{"compound": "rock-salt barium selenide", "space_group": "Fm3̄m, cubic", "system": "(110) face, 6.9 Å film", "method": "PBE", "electron affinity (EA) [eV]": 2.5, "measured": "BaSe (cubic, Fm-3m): electron affinity = 0.95 eV (298 K)"}
{"compound": "Ru", "space_group": "Fm-3m", "system": "neutral Ru vacancy, 27-atom cell, from the pure elements", "method": "EAM (force field)", "defect formation energy [eV]": 1.9}
{"compound": "tetragonal barium peroxide", "system": "Lu atom occupying a Ba lattice site, 1 in 8", "method": "r2SCAN+D3(BJ)", "remark": "doubtful: it includes the strain energy of another functional's geometry", "substitution energy [eV]": -1.0}
{"compound": "monoclinic Al₆ZnSiN₈", "space_group": "Pm, monoclinic", "system": "neutral Al self-interstitial, 32-atom cell, from the pure elements", "method": "r²SCAN", "remark": "doubtful", "defect formation energy [eV]": 7.8}
{"compound": "pyrite palladium diselenide", "method": "PBEsol", "average volume per atom [Å³/atom]": 19, "measured": "PdSe2 (Pbca): volume = 21.20 Å³/atom (diffraction)"}
{"compound": "MnP-type zirconium monotelluride", "system": "(100) face, 11.1 Å film", "method": "WC", "remark": "doubtful: it includes the strain energy of another functional's geometry", "E_surf [J m⁻²]": 1.5}
{"compound": "tetragonal SnHfSi₂O₈", "space_group": "I4̄m2, tetragonal", "method": "MS2", "remark": "doubtful: it includes the strain energy of another functional's geometry", "heat of formation [eV/atom]": -2.6}
{"compound": "zinc-blende GaP", "space_group": "F-43m", "system": "(110) surface, 7.7 Å film", "method": "PBE+SOC", "electron affinity (EA) [eV]": 4.2, "measured": "electron affinity = 3.45 eV (single crystal, (110) face, cleaved surface, approximate preliminary value, photoemission)"}